Na2LiGa3S3Se3 (space group P31m) by r2SCAN+D4 → calculated band gap E_g 1.31 eV
WHfSe4 (space group Cm), sheet, 2 layers by optB88-vdW → workfunction 5.81 eV
monoclinic ZrO2 (space group P21/c) by revPBE → calculated band gap E_g 3.49 eV [lab value: band gap = 5.5 eV]
BaSrPt₂Sb₆ (space group C2), neutral platinum vacancy defect (site 1 of 2), 30-atom cell by GGA-PBE → N(E) within ~0.4 eV of E_F 0.453 states/eV per atom
Mg₃ZnO₄ (space group Cmmm), neutral magnesium vacancy defect (site 1 of 2), 32-atom cell by r²SCAN → total spin moment per cell 1.999 μ_B, largest on-site spin moment 0.231 μ_B
Li₂AlBS₄ (space group I-4) by HSE03 → calculated band gap E_g 3.89 eV
VIr₃ (space group I4/mmm), neutral antisite vanadium on the iridium sublattice (site 1 of 2), 32-atom cell by r²SCAN → average outward displacement of the defect's nearest neighbors -0.010 Å, largest atomic shift in the host crystal 0.077 Å
SrAuBi (space group P6₃/mmc), (11-20) surface plane, 7.3 Å film by GGA-PBE → ⟨d_NN⟩ 2.964 Å, film thickness (nucleus to nucleus) 5.526 Å, shortest interatomic distance 2.765 Å
CsRbSnI₆ (space group F-43m) by LDA → bulk modulus B_0 24 GPa
SiGe (space group P3m1), neutral antisite silicon on the germanium sublattice (next to 3 Ge and 1 Si), 32-atom cell by GGA-PBEsol → average outward displacement of the defect's nearest neighbors -0.034 Å, largest atomic shift in the host crystal 0.042 Å
Ir₄ZnAlB₄ (space group C2/m) by PET-OMat-S (machine-learned potential) (remark: doubtful: it relaxed to a cell whose proportions differ from the given one's by over 8%) → bulk modulus B_0 213 GPa
Ba₂SrTi₃O₉ (space group Pm) by GGA-PBEsol → calculated largest E_g near the Fermi energy 1.962 eV, calculated ε(lowest unoccupied) − ε(highest occupied) 1.962 eV
Ga₂PSb (space group Pmn2₁) by GGA-PBE → calculated band gap E_g 0.00 eV
AlIn₂GaN₂As₂ (space group P2) by GGA-PBE → atomic volume 19.1 Å³/atom
double perovskite barium yttrium tantalate (space group Fm-3m) by revPBE (remark: doubtful: it includes the strain energy of another functional's geometry) → E_form -2.99 eV/atom
praseodymium oxyselenide (space group P-3m1) by optB88-vdW+U → magnetization M 0.80 μB per atom
In3GaTe2Se2 (space group C2) by LDA (remark: doubtful: it includes the strain energy of another functional's geometry) → E_form -0.32 eV/atom
Mo₂V₂SeTe₇ (space group P3m1), substitutional iron on the molybdenum site (site 1 of 2), 25% Fe by r2SCAN+rVV10 → cell parameter a 3.555 Å, cell length c 27.43 Å, mean dopant-site bond length (CN = 6) 2.614 Å, change in cell volume per atom -0.555 %
CoCuAl (space group F-43m), (110) surface plane, 9.7 Å film by LDA → magnetization M 0.04 μB per atom
Ti₂TaVO₈ (space group P1) by SevenNet-0 (machine-learned potential) → polycrystalline shear modulus in the Voigt-Reuss-Hill approximation 76.59 GPa, Hill Young's modulus E_H 201.4 GPa, frequency of the highest optical mode at Γ in the computed cell 776.6 cm⁻¹, energy relative to the composition-weighted average of TiVO₄ and TiTaO₄ in their Pc forms -101.7 meV per atom, VRH Poisson's ratio 0.315, longitudinal wave velocity of the polycrystalline aggregate 7.092 km s⁻¹
AlGaP₂ (space group P-4m2) by GGA-PBEsol → atomic volume 20.3 Å³/atom
FeCo₂ (space group Cmcm), (001) surface plane, 4.1 Å film by GGA-PBEsol → magnetization M 2.00 μB per atom
AlSb (space group F-43m), (110) surface, 10.9 Å film by r²SCAN → surface formation energy 0.66 J/m²
AuCu3-type YIn₃, (111) surface plane, 10.7 Å film by LDA (remark: doubtful: it includes the strain energy of another functional's geometry) → surface formation energy 0.99 J/m²